{"formula": "tetragonal Cr2 Mg1 O4", "sg": "I4₁/amd, no. 141", "xc": "DFT-PBEsol", "cell length a [angstrom]": 5.927, "c [angstrom]": 8.106, "experiment": "a = 5.894, c = 8.315 Å (5.7 K, synchrotron X-ray powder diffraction)"}
{"formula": "rhombohedral C1 N1 Ti2", "sg": "R3̄m, no. 166", "case": "Mo-on-Ti substitution (MoTi), 1 in 14", "xc": "DFT-PBEsol", "cell length a [angstrom]": 3.003, "c [angstrom]": 14.77, "average distance from the dopant site to its 6 nearest neighbors [angstrom]": 2.150, "relative change in mean atomic volume [%]": 0.253}
{"formula": "monoclinic C1 N2 Ti3", "sg": "C2/m, no. 12", "case": "Nb-on-Ti substitution (NbTi) (site 1 of 2), 1 in 15", "xc": "DFT-PBEsol", "cell length a [angstrom]": 5.194, "lattice parameter b [angstrom]": 9.026, "c [angstrom]": 3.003, "average distance from the dopant site to its 6 nearest neighbors [angstrom]": 2.157, "relative change in mean atomic volume [%]": 0.966}
{"formula": "orthorhombic Au1 Na2 Sb1", "sg": "Cmcm, no. 63", "xc": "DFT-PBE", "cell length a [angstrom]": 9.375, "lattice parameter b [angstrom]": 7.513, "c [angstrom]": 6.004, "crystal density [g/cm3]": 5.728, "mean nearest-neighbor separation [angstrom]": 2.931, "mean bond length at the Sb site for 2-fold coordination [angstrom]": 2.695, "experiment": "a = 9.279, b = 7.562, c = 5.841 Å (diffraction, on the paper's own axes)"}
{"formula": "tetragonal Al1 In2 Sb3", "sg": "I4̄m2, no. 119", "xc": "DFT-PBEsol", "cell length a [angstrom]": 4.522, "c [angstrom]": 19.12, "crystal density [g/cm3]": 5.283, "mean nearest-neighbor separation [angstrom]": 2.746, "shortest interatomic distance d_min [angstrom]": 2.689}
{"formula": "orthorhombic ordered TaW₀.₅Mo₀.₅Si₄", "sg": "Cmm2, no. 35", "xc": "DFT-PBE", "cell length a [angstrom]": 4.616, "lattice parameter b [angstrom]": 8.034, "c [angstrom]": 9.209, "crystal density [g/cm3]": 8.425, "mean nearest-neighbor separation [angstrom]": 2.647, "shortest interatomic distance d_min [angstrom]": 2.628}
{"formula": "monoclinic Hf2 N4 Zr1", "sg": "Pm, no. 6", "xc": "DFT-PBE", "cell length a [angstrom]": 8.140, "lattice parameter b [angstrom]": 3.631, "c [angstrom]": 8.518}
{"formula": "cubic Cu", "sg": "Fm3̄m, no. 225", "case": "substitutional Ru dopant (RuCu), 1 in 27", "xc": "DFT-PBEsol", "cell length a [angstrom]": 3.583, "average distance from the dopant site to its 12 nearest neighbors [angstrom]": 2.551, "relative change in mean atomic volume [%]": 1.037}
{"formula": "monoclinic ordered PbS₀.₈₇₅Se₀.₁₂₅", "sg": "P2/m, no. 10", "case": "Sb-on-Pb substitution (SbPb) (site 4 of 4), 12.5% Sb", "xc": "DFT-r2SCAN", "cell length a [angstrom]": 7.194, "lattice parameter b [angstrom]": 4.248, "c [angstrom]": 14.16, "average distance from the dopant site to its 6 nearest neighbors [angstrom]": 2.859, "relative change in mean atomic volume [%]": -0.921}
{"formula": "MgCdS2", "sg": "P3m1", "xc": "DFT-PBE", "cell length a [angstrom]": 4.123, "c [angstrom]": 6.674}
{"formula": "orthorhombic Cu1 S2 Sb1", "sg": "Pnma, no. 62", "xc": "DFT-PBEsol", "cell length a [angstrom]": 6.010, "lattice parameter b [angstrom]": 3.765, "c [angstrom]": 14.14, "crystal density [g/cm3]": 5.178, "mean nearest-neighbor separation [angstrom]": 2.321, "shortest interatomic distance d_min [angstrom]": 2.258, "experiment": "a = 6.018, b = 3.796, c = 14.495 Å (diffraction, on the paper's own axes), density = 4.95 g/cm³ (chalcostibite)"}
{"formula": "CoNiSbI", "sg": "P3m1", "xc": "DFT-PBEsol", "cell length a [angstrom]": 3.916, "c [angstrom]": 5.308, "crystal density [g/cm3]": 8.629, "mean nearest-neighbor separation [angstrom]": 2.562, "shortest interatomic distance d_min [angstrom]": 2.530}
{"formula": "orthorhombic As2 La1 Ni2", "sg": "Cmme, no. 67", "xc": "DFT-PBEsol", "cell length a [angstrom]": 5.949, "lattice parameter b [angstrom]": 5.959, "c [angstrom]": 9.357}
{"formula": "Sn2SeTe", "sg": "R-3m", "case": "Cl substituting for Se, 1 in 7", "xc": "DFT-PBE", "cell length a [angstrom]": 4.440, "c [angstrom]": 21.70, "average distance from the dopant site to its 6 nearest neighbors [angstrom]": 3.208, "relative change in mean atomic volume [%]": 2.178}
{"formula": "tetragonal ordered Sn₀.₂₅Si₀.₂₅Ge₀.₅", "sg": "I4̄2d, no. 122", "xc": "DFT-r2SCAN", "cell length a [angstrom]": 5.836, "c [angstrom]": 11.58, "crystal density [g/cm3]": 4.920, "mean nearest-neighbor separation [angstrom]": 2.468, "shortest distance between non-H atoms [angstrom]": 2.411}
{"formula": "NiCuSe2S2", "sg": "P2/m", "xc": "DFT-PBEsol", "cell length a [angstrom]": 4.785, "lattice parameter b [angstrom]": 3.637, "c [angstrom]": 5.743, "crystal density [g/cm3]": 5.720, "mean nearest-neighbor separation [angstrom]": 2.286, "β angle of the conventional unit cell [°]": 90.64}
{"formula": "trigonal S4 Se4 Sn3 Ti1", "sg": "P3m1, no. 156", "case": "Zr-on-Sn substitution (ZrSn) (site 3 of 3), 1 in 12", "xc": "PBE+D3(BJ)", "cell length a [angstrom]": 3.691, "c [angstrom]": 23.45, "average distance from the dopant site to its 6 nearest neighbors [angstrom]": 2.642, "relative change in mean atomic volume [%]": 0.121}
{"formula": "trigonal C1 Ge1 Si2", "sg": "P3m1, no. 156", "case": "B-on-C substitution (BC) (site 1 of 2), 1 in 8", "xc": "DFT-PBE", "cell length a [angstrom]": 3.480, "c [angstrom]": 11.94, "average distance from the dopant site to its 4 nearest neighbors [angstrom]": 2.063, "relative change in mean atomic volume [%]": 0.983}
{"formula": "orthorhombic ordered WGe₀.₅Si₁.₅", "sg": "Amm2, no. 38", "xc": "DFT-PBEsol", "cell length a [angstrom]": 4.570, "lattice parameter b [angstrom]": 4.574, "c [angstrom]": 7.918}
{"formula": "tetragonal ordered Ge₀.₁Si₀.₉", "sg": "I4̄, no. 82", "case": "B-on-Si substitution (BSi) (site 1 of 3), 1 in 27", "xc": "DFT-r2SCAN", "cell length a [angstrom]": 8.558, "c [angstrom]": 5.389, "average distance from the dopant site to its 4 nearest neighbors [angstrom]": 2.067, "relative change in mean atomic volume [%]": -3.010}
{"formula": "RbPb2I5", "sg": "I4/mcm", "case": "Se substituting for I (4-fold site), 5% Se", "xc": "DFT-PBEsol", "cell length a [angstrom]": 8.783, "c [angstrom]": 15.71, "average distance from the dopant site to its 4 nearest neighbors [angstrom]": 3.112, "relative change in mean atomic volume [%]": -0.302}
{"formula": "CdCr2Se4", "sg": "I41/amd", "case": "Pb substituting for Cr, 1 in 8", "xc": "DFT-r2SCAN", "cell length a [angstrom]": 7.739, "c [angstrom]": 10.91, "average distance from the dopant site to its 6 nearest neighbors [angstrom]": 2.866, "relative change in mean atomic volume [%]": 3.443}
{"formula": "monoclinic Ir1 Ni3 Si4", "sg": "Pm, no. 6", "case": "Al-on-Si substitution (AlSi) (site 2 of 4), 25% Al", "xc": "DFT-PBEsol", "cell length a [angstrom]": 5.557, "lattice parameter b [angstrom]": 3.009, "c [angstrom]": 5.976, "average distance from the dopant site to its 8 nearest neighbors [angstrom]": 2.495, "relative change in mean atomic volume [%]": 0.082}
{"formula": "tetragonal Ca1 Mo2 O8 Pb1", "sg": "I4̄, no. 82", "case": "Nb-on-Mo substitution (NbMo) (site 1 of 2), 1 in 4", "xc": "DFT-PBEsol", "cell length a [angstrom]": 5.296, "c [angstrom]": 11.37, "average distance from the dopant site to its 4 nearest neighbors [angstrom]": 1.866, "relative change in mean atomic volume [%]": -3.508}